Relaxed structures from a DFT study of As on O's site in PbZrO3 (Pbam)

They can include metastable forms and reference structures, such as a clean host or a free molecule. Learned potentials proposed many of the starting structures, and made any amorphous part.

A periodic cell (1 As, 47 O, 16 Pb and 16 Zr atoms, charge +7), relaxed in DD-RSH-CAM with forces of up to 0.12 eV/Å left:
80
Lattice="-5.9157 0 8.2202 5.9157 0 8.2202 0 11.8259 0" pbc="T T T"
O -0.139 9.02 1.854
O -0.198 5.663 2.049
Zr -1.326 7.357 2.02
O -0.002 0.177 2.353
Pb -1.939 9.944 3.853
O 1.329 4.147 4.047
Pb -1.775 4.494 3.954
O 1.264 10.714 4.046
As 0.327 0.407 4.058
O -1.119 1.5 4.052
Pb 2.2 2.16 4.096
O -1.649 7.596 4.073
Pb 1.971 7.459 4.207
O -0.008 0.1 5.743
O 2.929 5.907 5.815
O 2.955 2.946 5.979
O 2.858 8.814 6.047
O -2.791 3.175 6.105
Zr -1.35 7.495 6.122
O 3.026 11.807 6.13
O -3.174 0.253 6.2
Zr -1.602 1.584 6.191
Zr 1.395 4.533 6.153
O -0.127 5.857 6.234
O -3.034 6.025 6.203
Zr 1.583 10.354 6.25
Zr 4.444 1.491 6.305
O -3.008 8.912 6.328
O -0.085 9.024 6.301
O 0.046 2.962 6.47
Pb -1.597 4.659 7.794
Pb -4.04 7.351 7.887
O -1.23 1.216 8.139
Pb 1.145 1.682 8.064
Pb -1.204 10.197 8.138
O -4.358 4.504 8.209
O 1.813 4.587 8.195
O 4.196 7.163 8.192
O -1.707 7.311 8.198
O -4.781 10.722 8.22
O 1.154 10.711 8.167
Pb -4.325 1.202 8.325
O 4.728 1.47 8.3
Pb 4.233 4.684 8.31
Pb 4.72 10.175 8.275
Pb 1.72 7.331 8.547
O -3.04 0.056 10.049
O -0.047 8.931 9.969
O 0.112 2.848 10.053
Zr 4.119 1.402 10.19
Zr -1.445 1.457 10.175
Zr 1.38 4.394 10.236
Zr -4.3 4.667 10.209
Zr -1.392 7.45 10.236
O 2.917 8.909 10.172
Zr -4.316 10.27 10.184
Zr 1.369 10.384 10.239
O 2.852 0.015 10.279
O -3.132 2.868 10.346
O 3.244 3.202 10.346
O 0.097 5.996 10.265
O 2.897 6.056 10.342
O -3.006 8.852 10.326
O -2.982 6.014 10.453
O -0.121 11.796 10.628
Pb 1.689 7.064 12.199
O -1.693 1.444 12.281
O 1.632 4.606 12.291
O -1.55 7.365 12.319
O 1.621 10.256 12.319
Pb -1.462 10.744 12.427
Pb 1.22 1.377 12.564
Pb -1.435 4.838 12.561
O -0.06 0.027 13.97
O 0.104 2.836 14.161
O -0.116 5.846 14.255
Zr 1.496 10.353 14.347
Zr 1.395 4.393 14.399
Zr -1.4 7.497 14.389
O -0.091 9 14.623

A periodic cell (1 As, 47 O, 16 Pb and 16 Zr atoms, charge +6, net moment 1 μB), relaxed in DD-RSH-CAM with forces of up to 0.11 eV/Å left:
80
Lattice="-5.9157 0 8.2202 5.9157 0 8.2202 0 11.8259 0" pbc="T T T"
O -0.096 8.956 1.836
Zr -1.402 7.412 1.98
O -0.239 5.655 2.1
O -0.089 0.063 2.394
Pb -1.476 4.616 3.787
Pb -1.938 9.938 3.945
O 1.284 4.26 4.01
Pb 1.945 7.49 4.023
As 0.29 0.361 4.104
O -1.203 1.467 4.08
Pb 2.287 2.156 4.061
O -1.638 7.586 4.095
O 1.197 10.604 4.096
O -0.099 0.024 5.797
O 2.926 0.077 6.108
O 2.98 3.02 6.124
Zr 1.499 4.497 6.101
O -3.162 6.112 6.142
O 2.724 6.116 6.092
Zr -1.371 7.438 6.134
O -3.186 0.256 6.236
Zr -1.641 1.556 6.185
Zr -4.399 4.413 6.164
O -0.17 5.809 6.219
O 2.905 8.858 6.155
Zr 1.596 10.345 6.231
Zr 4.426 1.477 6.293
O -0.042 8.938 6.332
O -2.979 8.96 6.299
O -2.807 3.163 6.372
O 0.027 2.975 6.503
Pb -1.194 4.469 7.894
Pb -4.049 7.44 7.887
Pb -4.548 1.411 7.99
Pb 1.178 1.577 8.031
Pb 1.757 7.171 7.979
O -1.199 1.18 8.147
Pb 4.709 4.685 8.061
Pb -1.217 10.159 8.061
O -4.731 4.495 8.241
O 1.487 4.71 8.203
O 4.186 7.159 8.196
O -1.703 7.425 8.205
Pb 4.783 10.181 8.216
O -4.728 10.723 8.24
O 1.145 10.687 8.164
O 4.748 1.416 8.316
O 0.143 2.853 10.047
Zr -1.454 1.492 10.123
O -0.144 9.013 10.117
Zr 4.107 1.378 10.218
O -3.008 2.975 10.207
Zr 1.516 4.396 10.207
Zr -4.26 4.66 10.197
Zr -1.368 7.442 10.217
Zr -4.338 10.338 10.196
Zr 1.407 10.325 10.205
O 2.783 0.055 10.254
O -3.075 6.126 10.346
O 2.96 8.915 10.276
O -2.913 0.002 10.408
O 3.223 3.169 10.379
O -0.042 5.895 10.407
O -3.03 8.89 10.448
O 2.9 5.981 10.573
O -0.066 11.821 10.622
Pb -1.488 10.715 12.129
Pb 1.75 7.151 12.173
O -1.408 1.606 12.31
O 1.28 4.481 12.339
Pb -1.085 4.757 12.288
O -1.618 7.32 12.326
O 1.612 10.28 12.314
Pb 1.051 1.39 12.376
O -0.06 0.008 14.109
Zr -1.412 7.477 14.337
Zr 1.464 10.383 14.329
O 0.19 2.775 14.435
O -0.241 5.749 14.366
O -0.041 8.926 14.671

A periodic cell (1 As, 47 O, 16 Pb and 16 Zr atoms, charge +5), relaxed in DD-RSH-CAM with forces of up to 0.14 eV/Å left:
80
Lattice="-5.9157 0 8.2202 5.9157 0 8.2202 0 11.8259 0" pbc="T T T"
O 0.179 2.729 1.908
O -0.18 9.099 1.906
Zr 1.367 4.465 2.007
Zr -1.367 7.363 2.007
O 0.001 5.915 2.169
Pb 2.027 1.866 3.803
Pb -2.032 9.961 3.809
As 0 11.821 4.009
O -1.331 1.427 4.09
O 1.675 4.104 4.1
O -1.672 7.724 4.1
O 1.326 10.401 4.088
Pb -1.88 4.567 4.216
Pb 1.879 7.26 4.219
O 0.001 0.001 5.719
O -2.969 5.943 5.823
O 2.97 5.884 5.824
O 0.001 5.914 5.978
O -3.095 0.143 6.102
Zr 1.375 4.419 6.145
Zr -1.373 7.407 6.144
O 3.094 11.683 6.101
Zr 4.385 1.472 6.229
Zr -1.607 1.562 6.199
O -2.792 3.143 6.21
O 2.792 8.685 6.205
Zr 1.607 10.265 6.2
Zr -4.385 10.355 6.232
O 0.098 2.877 6.433
O -0.098 8.952 6.433
O 3.044 2.992 6.455
O -3.043 8.835 6.451
Pb 1.194 1.617 8.109
Pb 4.074 4.476 8.078
Pb -4.072 7.344 8.074
Pb -1.194 10.21 8.11
O -1.185 1.121 8.163
Pb -1.778 4.522 8.242
O -4.154 4.636 8.203
O 1.765 4.827 8.187
O -1.763 7 8.184
O 4.152 7.193 8.202
Pb 1.776 7.302 8.242
O 1.187 10.704 8.163
O 4.801 1.107 8.281
Pb -4.659 1.54 8.264
Pb 4.654 10.284 8.267
O -4.802 10.718 8.279
O 0.086 2.874 9.982
O 3.055 3.107 9.976
O -3.055 8.718 9.976
O -0.086 8.952 9.983
Zr -1.429 1.408 10.189
Zr 4.255 1.631 10.201
O -2.913 2.904 10.231
O 2.913 8.924 10.233
Zr -4.254 10.194 10.197
Zr 1.427 10.417 10.189
O -3.062 0.041 10.315
Zr 1.372 4.417 10.258
O 0.002 5.914 10.339
Zr -1.372 7.407 10.257
O 3.061 11.783 10.317
O -2.934 5.814 10.552
O 2.937 6.011 10.556
O 0 0.001 10.7
Pb -1.739 4.644 12.234
Pb 1.737 7.179 12.235
O -1.653 1.652 12.343
O 1.61 4.296 12.291
O -1.61 7.529 12.29
O 1.651 10.177 12.344
Pb 1.302 1.296 12.535
Pb -1.299 10.522 12.539
O 0 0 13.943
O 0.002 5.914 14.309
Zr 1.362 4.412 14.352
Zr -1.363 7.412 14.352
O 0.166 2.77 14.496
O -0.168 9.057 14.492

A periodic cell (1 As, 47 O, 16 Pb and 16 Zr atoms, charge +4, net moment 1 μB), relaxed in DD-RSH-CAM with forces of up to 0.15 eV/Å left:
80
Lattice="-5.9157 0 8.2202 5.9157 0 8.2202 0 11.8259 0" pbc="T T T"
O 0.058 2.907 1.985
Zr -1.406 7.395 2.045
O -0.308 9.196 1.983
As 1.194 1.559 2.095
Zr 1.427 4.631 2.087
O 0.054 6.017 2.129
O -1.321 1.482 4.026
O 1.681 4.231 4.134
Pb -1.91 4.486 4.077
O -1.638 7.7 4.106
O 1.234 10.222 4.066
Pb -1.142 10.106 4.157
Pb 1.841 7.413 4.345
Pb 1.448 1.529 4.854
O 3.017 5.866 5.908
Zr -1.546 1.388 6.047
O -2.81 5.739 6.032
O 0.073 6.019 6.036
O 0.098 0.079 6.115
Zr -1.433 7.374 6.145
Zr -4.385 10.257 6.128
O 2.968 11.796 6.104
Zr 1.365 4.528 6.179
O 2.709 8.661 6.196
O -0.235 9.044 6.209
Zr 1.541 10.335 6.168
O -2.976 11.778 6.183
Zr 4.402 1.412 6.265
O 0.119 2.887 6.298
O -2.855 2.967 6.287
O 3.118 3.052 6.317
O -3.152 8.686 6.355
Pb -4.464 1.334 7.531
Pb -1.859 4.361 7.918
Pb -4.091 7.38 8.09
O -1.299 1.376 8.226
Pb 4.029 4.366 8.171
O -4.151 4.615 8.236
O 1.726 4.66 8.224
O -1.726 7.211 8.213
O 4.137 7.304 8.229
Pb -1.132 10.196 8.212
O 1.243 10.268 8.219
Pb 4.758 10.292 8.165
O 4.665 1.24 8.303
Pb 0.971 1.596 8.315
Pb 1.761 7.55 8.259
O -4.748 10.494 8.254
O 2.983 3.085 10.105
O -3.183 8.596 10.111
O -3.295 2.58 10.208
O 0.06 2.891 10.178
O 2.662 8.627 10.213
O -0.284 9.033 10.213
Zr -1.531 1.305 10.283
Zr 4.104 1.541 10.264
Zr 1.328 4.49 10.272
Zr -1.427 7.295 10.272
Zr -4.277 10.153 10.252
Zr 1.547 10.372 10.275
O -2.883 11.643 10.327
O 3.028 11.712 10.306
O 0.076 0.048 10.37
O 0.163 6.094 10.407
O -2.809 5.714 10.509
O 3.032 5.888 10.581
Pb 1.765 7.426 12.068
O -1.331 1.627 12.34
Pb 0.979 1.608 12.277
O 1.639 4.235 12.325
O -1.641 7.656 12.339
Pb -1.136 10.085 12.257
O 1.274 10.084 12.325
Pb -1.873 4.381 12.504
O 0.114 0.091 14.296
Zr 1.36 4.465 14.371
O 0.017 5.935 14.364
Zr -1.386 7.369 14.407
O 0.132 2.852 14.451
O -0.221 9.04 14.506

A periodic cell (1 As, 47 O, 16 Pb and 16 Zr atoms, charge +3), relaxed in DD-RSH-CAM with forces of up to 0.14 eV/Å left:
80
Lattice="-5.9157 0 8.2202 5.9157 0 8.2202 0 11.8259 0" pbc="T T T"
O 0.178 2.745 1.891
O -0.181 9.069 1.894
Zr 1.357 4.445 2.021
Zr -1.366 7.376 2.02
O -0.011 5.904 2.127
As 0.006 0.043 3.921
Pb 2.013 1.822 4.005
Pb -1.979 10.01 3.971
O -1.374 1.501 4.061
O 1.587 4.242 4.096
Pb -1.871 4.613 4.148
O -1.597 7.594 4.096
O 1.393 10.304 4.066
Pb 1.865 7.215 4.155
O -0.023 11.803 5.704
O -2.98 5.915 5.803
O 2.977 5.907 5.811
O 0 5.913 6.025
O -2.992 0.019 6.114
Zr 1.599 10.304 6.141
O 2.982 11.818 6.099
Zr 4.401 1.436 6.225
Zr -1.602 1.521 6.156
Zr 1.374 4.444 6.161
Zr -1.378 7.381 6.162
Zr -4.392 10.391 6.229
O -2.796 3.096 6.315
O 2.792 8.724 6.314
O 0.145 2.85 6.387
O 3.115 3.053 6.41
O -3.118 8.768 6.404
O -0.134 8.956 6.398
Pb 1.16 1.597 8.128
Pb 4.093 4.466 8.064
Pb -4.092 7.37 8.078
Pb -1.156 10.226 8.123
O 1.178 10.648 8.147
O -1.179 1.176 8.15
Pb -4.701 1.563 8.219
Pb -1.815 4.376 8.241
O -4.146 4.676 8.207
O 1.777 4.793 8.198
O -1.782 7.043 8.2
O 4.139 7.147 8.208
Pb 1.804 7.454 8.226
Pb 4.708 10.258 8.218
O 4.79 1.129 8.287
O -4.792 10.692 8.292
O 0.144 2.859 9.99
O 3.06 3.095 9.992
O -3.064 8.736 9.998
O -0.14 8.965 9.996
Zr -1.475 1.411 10.192
Zr 4.239 1.62 10.214
O -2.804 3.044 10.151
Zr 1.377 4.446 10.249
O 2.819 8.796 10.167
Zr -4.248 10.209 10.236
Zr 1.476 10.414 10.186
O -3.049 0.083 10.341
Zr -1.383 7.385 10.25
O 3.043 11.752 10.331
O -0.008 5.91 10.402
O 0 11.823 10.509
O -2.952 5.887 10.616
O 2.943 5.94 10.627
Pb -1.788 4.542 12.214
Pb 1.788 7.293 12.232
O -1.259 1.677 12.327
O 1.594 4.161 12.304
O -1.601 7.657 12.305
O 1.296 10.15 12.328
Pb 1.073 1.484 12.41
Pb -1.059 10.341 12.414
O -0.001 11.821 14.112
O -0.002 5.912 14.31
Zr 1.387 4.433 14.353
Zr -1.389 7.391 14.352
O 0.19 2.797 14.578
O -0.19 9.027 14.571

A periodic cell (1 As, 47 O, 16 Pb and 16 Zr atoms, charge +2, net moment 1 μB), relaxed in DD-RSH-CAM with forces of up to 0.10 eV/Å left:
80
Lattice="-5.9157 0 8.2202 5.9157 0 8.2202 0 11.8259 0" pbc="T T T"
O 0.156 2.824 2.005
Zr -1.378 7.321 2.041
O -0.283 9.094 1.994
As 1.125 1.274 2.107
Zr 1.483 4.514 2.063
O 0.077 5.951 2.136
O -1.498 1.655 4.1
O 1.677 4.244 4.121
Pb -1.86 4.316 4.135
O -1.619 7.719 4.097
Pb -1.126 10.044 4.146
O 1.222 10.197 4.082
Pb 1.859 7.232 4.184
Pb 1.376 1.559 4.867
O -2.946 5.92 5.893
O 2.946 5.964 5.923
O 0.058 5.983 6.013
O 2.88 0.008 6.087
O 0.007 0.079 6.119
Zr -1.573 1.4 6.094
Zr -4.399 10.261 6.135
O -3.062 0.018 6.228
Zr 4.351 1.39 6.193
O 0.07 2.922 6.238
O 3.061 3.046 6.212
Zr 1.398 4.511 6.191
Zr -1.403 7.324 6.155
O -0.238 9.036 6.186
Zr 1.504 10.301 6.163
O -2.867 3.029 6.332
O -3.143 8.723 6.276
O 2.778 8.761 6.316
Pb -4.542 1.393 7.524
Pb -4.085 7.317 8.041
Pb 4.14 4.07 8.108
Pb 4.799 10.18 8.095
O 4.468 1.619 8.229
Pb -1.763 4.101 8.192
O -4.126 4.647 8.228
O 1.767 4.583 8.222
O -1.697 7.283 8.212
O 4.185 7.355 8.237
Pb 1.864 7.574 8.205
O 1.19 10.312 8.226
O -1.4 1.542 8.257
Pb -1.189 10.168 8.279
O -4.698 10.376 8.252
Pb 0.961 1.443 8.474
O -3.176 8.553 10.137
O 0.217 2.858 10.235
O 3.131 3.147 10.194
O -2.621 3.258 10.205
O 2.694 8.711 10.197
O -0.314 9.081 10.222
O 2.915 0.004 10.272
O 0.013 0.139 10.253
Zr -1.777 1.341 10.285
Zr 4.198 1.509 10.29
Zr 1.438 4.519 10.25
Zr -1.41 7.293 10.272
Zr -4.314 10.07 10.251
Zr 1.526 10.354 10.284
O -2.769 11.409 10.321
O 0.08 5.977 10.404
O -2.924 5.917 10.637
O 2.994 5.944 10.624
Pb 0.991 1.665 12.101
Pb 1.875 7.369 12.213
Pb -1.209 10.096 12.217
O -1.396 1.619 12.304
O 1.67 4.176 12.333
Pb -1.839 4.25 12.251
O -1.609 7.706 12.346
O 1.208 10.209 12.328
O 0.096 2.882 14.419
Zr 1.404 4.474 14.365
O 0.064 5.97 14.377
Zr -1.403 7.316 14.379
O -0.018 0.032 14.477
O -0.203 9.005 14.547

A periodic cell (1 As, 47 O, 16 Pb and 16 Zr atoms, charge +1), relaxed in DD-RSH-CAM with forces of up to 0.11 eV/Å left:
80
Lattice="-5.9157 0 8.2202 5.9157 0 8.2202 0 11.8259 0" pbc="T T T"
O 0.107 2.843 1.995
Zr -1.364 7.322 2.036
O -0.257 9.082 2.023
Zr 1.458 4.479 2.058
O 0.09 5.955 2.139
As 1.014 1.218 2.194
O -1.642 1.752 4.102
O 1.692 4.206 4.119
O -1.625 7.708 4.093
Pb -1.089 10.059 4.144
O 1.269 10.188 4.088
Pb 1.851 7.228 4.172
Pb -1.784 4.162 4.286
Pb 1.457 1.545 4.853
O 2.96 5.957 5.868
O -0.001 0.077 6.043
O -2.989 5.992 5.955
O 0.075 5.985 5.998
Zr -1.571 1.376 6.106
Zr -1.381 7.322 6.146
Zr -4.381 10.282 6.119
Zr 4.334 1.415 6.208
O 0.014 2.979 6.171
Zr 1.415 4.492 6.197
O -0.24 9.039 6.17
Zr 1.536 10.287 6.178
O 3.008 11.693 6.209
O -3.025 11.812 6.208
O -2.797 3.123 6.271
O 3.128 3.128 6.338
O -3.139 8.733 6.259
O 2.765 8.717 6.337
Pb -4.571 1.385 7.621
Pb -4.072 7.295 7.975
Pb 4.787 10.274 8.027
Pb 4.15 4.136 8.141
O -1.426 1.554 8.242
O 4.52 1.577 8.229
Pb -1.754 4.083 8.206
O -4.148 4.621 8.221
O 1.747 4.675 8.218
O -1.668 7.32 8.205
O 4.199 7.289 8.226
O -4.675 10.372 8.229
O 1.147 10.357 8.222
Pb 1.89 7.497 8.269
Pb -1.198 10.119 8.263
Pb 0.978 1.423 8.528
O 3.103 3.152 10.107
O -3.175 8.544 10.126
O 2.856 0.046 10.235
O -0.006 0.16 10.247
O 0.21 2.865 10.243
O -2.656 3.222 10.189
O 2.74 8.763 10.156
O -0.299 9.071 10.217
Zr -4.308 10.057 10.23
Zr -1.813 1.314 10.287
Zr 4.177 1.519 10.269
Zr 1.456 4.527 10.264
Zr -1.421 7.288 10.275
Zr 1.524 10.334 10.277
O -2.733 11.366 10.343
O 0.036 5.946 10.42
O 2.934 6.031 10.527
O -2.921 5.888 10.639
Pb 0.966 1.652 12.122
Pb -1.839 4.29 12.226
Pb -1.215 10.111 12.228
O -1.436 1.581 12.3
O 1.693 4.223 12.327
Pb 1.906 7.311 12.263
O -1.622 7.719 12.335
O 1.208 10.244 12.313
O 0.063 2.906 14.362
Zr 1.389 4.446 14.361
O 0.07 5.98 14.353
Zr -1.407 7.326 14.374
O -0.021 0.029 14.499
O -0.214 9.019 14.523

A periodic cell (1 As, 47 O, 16 Pb and 16 Zr atoms, net moment 1 μB), relaxed in DD-RSH-CAM with forces of up to 0.12 eV/Å left:
80
Lattice="-5.9157 0 8.2202 5.9157 0 8.2202 0 11.8259 0" pbc="T T T"
O -0.445 3.496 2.034
O -0.19 9.081 1.961
Zr 1.343 4.416 2.07
Zr -1.359 7.381 2.069
O 0.255 6.179 2.18
As 0.538 0.578 2.387
Pb -0.949 10.426 3.948
Pb 1.784 7.276 3.954
O -1.827 1.917 4.11
O 1.622 4.206 4.091
Pb -1.662 4.334 4.081
O -1.666 7.512 4.089
O 1.422 9.95 4.104
Pb 1.458 1.606 4.768
O -0.014 0.058 5.862
O 3.005 5.86 5.86
O 0.003 5.929 5.982
O 2.876 0.034 6.086
Zr -1.591 1.457 6.103
O 0.092 2.884 6.098
O 2.977 2.962 6.126
O -3.047 6.016 6.066
Zr -1.348 7.377 6.15
O -3.138 8.722 6.147
Zr -4.341 10.345 6.133
Zr 1.558 10.271 6.141
O -3.023 0.048 6.192
Zr 4.356 1.435 6.234
Zr 1.395 4.522 6.223
O -0.128 8.974 6.281
O 2.869 8.779 6.405
O -2.857 3.08 6.459
Pb -4.694 1.406 7.86
Pb -4.083 7.231 7.997
Pb 4.864 10.161 8.104
O -1.304 1.502 8.214
O 4.599 1.564 8.24
O -4.257 4.647 8.243
O 1.564 4.652 8.202
O -1.689 7.322 8.209
O 4.247 7.287 8.223
O -4.56 10.315 8.222
O 1.232 10.387 8.215
Pb -1.876 4.071 8.311
Pb 1.894 7.567 8.268
Pb -1.111 10.195 8.26
Pb 1.043 1.519 8.508
Pb 4.14 4.378 8.468
O 2.801 3.022 9.907
O -2.957 2.924 10.09
O 2.756 8.712 10.137
O 0.153 0.169 10.229
O -3.169 8.429 10.236
O -0.283 9.096 10.188
Zr -4.168 10.093 10.212
O -2.541 11.355 10.244
Zr -1.645 1.323 10.3
Zr 4.108 1.609 10.282
O 0.06 2.9 10.257
Zr 1.376 4.524 10.278
O 3.166 5.732 10.311
Zr -1.394 7.29 10.258
Zr 1.564 10.371 10.276
O 2.989 11.788 10.292
O 0.132 6.049 10.417
O -2.831 5.78 10.612
Pb 1.02 1.723 12.246
O -1.359 1.509 12.318
O 1.717 4.201 12.32
O -1.552 7.7 12.337
Pb -1.165 10.077 12.255
O 1.235 10.184 12.315
Pb -1.934 4.373 12.38
Pb 1.91 7.462 12.485
O 0.136 2.837 14.347
O 0.053 5.948 14.312
Zr 1.427 4.449 14.356
Zr -1.411 7.321 14.363
O 0.009 0.004 14.529
O -0.146 8.972 14.518

A periodic cell (1 As, 47 O, 16 Pb and 16 Zr atoms, charge -1), relaxed in DD-RSH-CAM with forces of up to 0.15 eV/Å left:
80
Lattice="-5.9157 0 8.2202 5.9157 0 8.2202 0 11.8259 0" pbc="T T T"
O -0.001 3.043 1.763
O 0.003 8.781 1.767
Zr 1.374 4.487 2.082
Zr -1.375 7.339 2.086
O -0.003 5.91 2.19
As -0.002 0.002 2.405
O -1.712 1.971 4.119
O 1.644 4.179 4.094
Pb -1.864 4.385 4.128
O -1.643 7.641 4.098
O 1.697 9.861 4.123
Pb 1.872 7.435 4.157
Pb 1.388 1.505 4.448
Pb -1.378 10.307 4.453
O 0.004 0 5.738
O 2.99 5.855 5.873
O -2.981 5.96 5.878
O 2.865 0.066 6.007
O 0.007 5.915 6.028
O -2.857 11.751 6.005
Zr -1.591 1.506 6.12
Zr 1.592 10.317 6.126
Zr 4.396 1.445 6.193
O 0.177 2.783 6.22
O 3.106 3.087 6.218
Zr 1.392 4.48 6.163
Zr -1.392 7.333 6.168
O -3.108 8.731 6.211
O -0.183 9.042 6.229
Zr -4.39 10.381 6.196
O -2.782 3.119 6.42
O 2.773 8.69 6.402
Pb 4.156 4.306 8.102
Pb -4.159 7.53 8.117
O -1.161 1.226 8.183
Pb 1.111 1.566 8.215
O 4.44 1.591 8.213
O 1.677 4.594 8.192
O -4.19 4.693 8.209
O 4.195 7.134 8.209
O -1.677 7.234 8.194
O -4.438 10.225 8.214
Pb -1.11 10.237 8.223
O 1.162 10.604 8.183
Pb -1.932 4.315 8.327
Pb 1.932 7.5 8.337
Pb -4.838 1.601 8.578
Pb 4.834 10.223 8.582
O -2.958 2.853 9.952
O 2.965 8.977 9.953
O 0.189 2.792 10.143
O 3.157 3.438 10.109
O -3.143 8.403 10.108
O -0.17 9.017 10.129
O 2.693 0.26 10.276
Zr -1.54 1.401 10.261
Zr 4.061 1.7 10.279
Zr 1.381 4.519 10.262
Zr -1.38 7.305 10.267
Zr -4.069 10.126 10.289
Zr 1.538 10.418 10.264
O -2.707 11.573 10.282
O -0.006 5.904 10.428
O -2.821 5.716 10.486
O 2.813 6.117 10.478
O -0.004 11.819 10.588
Pb 1.033 1.559 12.306
O -1.381 1.687 12.296
O 1.69 4.188 12.329
O -1.683 7.63 12.331
O 1.382 10.129 12.297
Pb -1.029 10.285 12.328
Pb -1.872 4.43 12.451
Pb 1.869 7.4 12.468
O -0.002 11.818 14.171
O 0.004 5.912 14.26
O 0.081 2.911 14.419
Zr 1.39 4.432 14.391
Zr -1.382 7.392 14.393
O -0.078 8.913 14.417

A periodic cell (48 O, 16 Pb and 16 Zr atoms), relaxed in DD-RSH-CAM with forces of up to 0.11 eV/Å left:
80
Lattice="-5.9157 0 8.2202 5.9157 0 8.2202 0 11.8259 0" pbc="T T T"
O -0.015 11.794 1.736
Zr 1.41 4.461 2.033
Zr -1.421 7.3 2.041
O 0.184 2.833 2.128
O 0.019 5.909 2.111
O -0.219 8.973 2.098
O -1.263 1.468 4.109
Pb 1.124 1.827 4.106
O 1.654 4.161 4.11
Pb 1.86 7.409 4.075
O -1.666 7.63 4.11
Pb -1.147 9.958 4.124
O 1.233 10.317 4.109
Pb -1.863 4.32 4.167
O -2.972 5.894 5.826
O 2.958 5.891 5.834
Zr 4.338 1.399 6.142
O 0.185 2.827 6.081
O -0.017 5.88 6.114
O -0.209 8.957 6.095
Zr -4.376 10.369 6.145
Zr -1.528 1.378 6.156
O -2.732 3.083 6.192
O 3.17 3.077 6.189
Zr 1.405 4.463 6.189
Zr -1.411 7.317 6.196
O -3.183 8.713 6.181
O 2.738 8.716 6.223
Zr 1.521 10.384 6.154
O 2.959 11.788 6.221
O -3.006 0.011 6.255
O -0.025 11.789 6.463
Pb -4.827 1.475 8.087
O -1.318 1.737 8.224
O 4.597 1.733 8.211
Pb -1.811 4.067 8.2
Pb 4.097 4.067 8.242
O -4.183 4.419 8.214
O 1.726 4.416 8.222
O -1.743 7.361 8.226
O 4.181 7.359 8.218
Pb 1.812 7.715 8.205
O -4.617 10.052 8.219
O 1.283 10.059 8.224
Pb 4.831 10.303 8.236
Pb -4.12 7.726 8.259
Pb -1.091 10.323 8.307
Pb 1.093 1.478 8.361
O -0.001 11.819 9.913
O 2.93 0.003 10.179
O -2.752 3.073 10.245
O 3.164 3.064 10.234
O -3.193 8.705 10.242
O 2.749 8.732 10.227
O -2.93 11.781 10.209
Zr -1.574 1.425 10.305
Zr 4.384 1.401 10.284
O 0.237 2.775 10.29
Zr 1.42 4.488 10.263
Zr -1.414 7.311 10.258
O -0.238 9.008 10.304
Zr -4.386 10.399 10.299
Zr 1.559 10.363 10.305
O -0.009 5.892 10.354
O -2.962 5.902 10.612
O 2.943 5.896 10.583
O -1.211 1.449 12.333
Pb 1.15 1.79 12.331
O 1.636 4.135 12.334
O -1.663 7.651 12.328
Pb -1.166 9.985 12.347
O 1.212 10.36 12.33
Pb -1.892 4.428 12.353
Pb 1.883 7.364 12.377
O -0.008 5.895 14.297
O -0.226 8.989 14.341
O 0.238 2.781 14.377
Zr 1.404 4.48 14.406
Zr -1.429 7.322 14.406
O -0.008 11.811 14.742

A periodic cell (1 As, 47 O, 16 Pb and 16 Zr atoms, charge +7), relaxed in r2SCAN:
80
Lattice="-5.9157 0 8.2202 5.9157 0 8.2202 0 11.8259 0" pbc="T T T"
O -0.14 9.007 1.804
Zr -1.398 7.373 1.994
O -0.229 5.651 2.099
O 0.03 0.173 2.345
Pb -1.875 10.007 3.862
O 1.199 4.061 4.038
Pb -1.632 4.571 3.981
As 0.345 0.373 4.078
O -1.083 1.553 4.057
Pb 2.245 2.111 4.118
O -1.67 7.695 4.077
O 1.246 10.621 4.063
Pb 1.902 7.446 4.185
O 2.85 5.979 5.721
O -0.042 0.054 5.771
O -3.146 6.112 5.949
O 3.004 2.991 6.038
O 2.989 0.021 6.06
O -3.188 0.281 6.145
Zr 1.41 4.521 6.139
Zr -1.58 1.613 6.198
O -2.739 3.231 6.174
O -0.177 5.814 6.173
Zr -1.416 7.473 6.151
Zr 4.473 1.468 6.288
O 2.856 8.801 6.321
Zr 1.561 10.338 6.275
O -0.067 8.971 6.381
O 0.089 2.922 6.522
O -2.977 8.96 6.476
Pb -1.495 4.606 7.988
Pb -4.132 7.424 8.002
O -1.22 1.115 8.145
Pb -4.455 1.405 8.115
Pb 1.246 1.618 8.087
Pb -1.33 10.291 8.123
O -4.286 4.596 8.233
Pb 4.287 4.615 8.208
O 1.852 4.71 8.172
O 4.144 7.022 8.186
O -1.761 7.053 8.194
Pb 4.647 10.216 8.232
O -4.764 10.845 8.207
O 1.163 10.825 8.18
O 4.814 1.383 8.311
Pb 1.716 7.383 8.306
O -0.068 8.931 9.906
O 0.158 2.829 9.972
O -3.044 8.82 10.007
O 2.941 8.918 10.034
Zr -4.332 10.313 10.128
Zr 4.159 1.426 10.211
Zr -1.434 1.463 10.154
Zr 1.438 4.428 10.245
Zr -4.325 4.655 10.245
Zr -1.405 7.452 10.225
Zr 1.38 10.36 10.218
O 2.859 0.033 10.348
O -3.089 2.89 10.325
O 3.29 3.228 10.296
O -0.076 5.857 10.317
O -2.913 11.804 10.313
O 2.856 6.048 10.538
O -3.036 6.034 10.64
O -0.072 11.8 10.706
O -1.532 1.653 12.307
O 1.381 4.345 12.297
Pb 1.691 7.205 12.268
O -1.583 7.633 12.302
O 1.666 10.071 12.308
Pb -1.502 10.674 12.308
Pb -1.302 4.731 12.38
Pb 1.212 1.474 12.459
O -0.084 11.792 13.928
O -0.194 5.779 14.25
Zr 1.473 10.38 14.339
O 0.256 2.713 14.407
Zr 1.452 4.446 14.384
Zr -1.408 7.461 14.355
O -0.05 8.938 14.709
